| formula | space group | system | theory | remark | result | experiment |
|---|---|---|---|---|---|---|
| zirconium dioxide | Pbca | - | DFT (PBEsol) | - | mass density 5.161 g/cm³; average nearest-neighbor distance 2.053 Å; a 5.530 Å; b 9.959 Å; unit-cell edge length c 5.759 Å; mean bond length between the Zr site and its 6 nearest neighbours 2.098 Å | a = 10.086, b = 5.261, c = 5.091 Å (powder, time-of-flight neutron diffraction, on the paper's own axes); ZrO2 (phase not stated): density = 6.1 g/cm³ (ceramic, hot isostatically pressed) |
| GeBiSbTe4 | - | sheet, +3% uniaxial strain along a shortest lattice vector | DFT (r2SCAN) | - | electron band mass 0.15 m_e | - |
| S6 Sn2 Ta1 | P-3m1 | - | DFT (LDA) | - | mean density of states in a window of roughly ±0.2 eV centred on E_F 0.228 states/eV per atom | - |
| InGa3Se2S2 | P3m1 | at 6 GPa | r2SCAN+D3(BJ) | - | average high-frequency dielectric constant 7.527; orientationally averaged refractive index in the long-wavelength limit 2.744 | - |
| S1 Te2 V2 | P3m1 | - | DFT (PBE) | doubtful | mean density of states in a window of roughly ±0.4 eV centred on E_F 0.697 states/eV per atom | - |
| Al2 C2 Ca1 | P2/m | - | WC | - | Debye temperature from elastic wave velocities 618.9 K | - |
| Nb1 S3 Te1 W1 | Pmm2 | +0.8% strain applied along the [001] axis | PBE+D3(BJ) | - | distance from tellurium to the furthest atom in its first coordination sphere 2.763 Å; strain averaged over the two transverse directions -0.221 % | - |
| Co2HgCd | Fm-3m | - | DFT (PBE) | not the ground state | mean density of states in a window of roughly ±0.2 eV centred on E_F 1.888 states/eV per atom; mean Fermi speed 1.614 10⁵ m/s; maximum local spin moment 1.160 μ_B | - |